First-principles data

Within DFT-PBEsol, LiBeAs(100) in #129 (slab thickness = 7.5 Å) is found to have a calculated band gap of 1.3 eV. Within DFT-PBEsol, Sc₂InN₃ in #123 is found to have a cell volume per atom of 12 A^3/atom. Within DFT-PBE, BiCuSeO(100) in #129 (slab thickness = 7.9 Å) is found to have an E_vac − E_CBM of 3.8 eV. The (110) surface of zinc-blende InP in F-43m (10.4 Å film) was studied in PBE+D4, where its E_vac − E_CBM equals 4.2 eV. Experimentally, it has an electron affinity of 4.4 eV ((110) face, derived from the photoelectric threshold).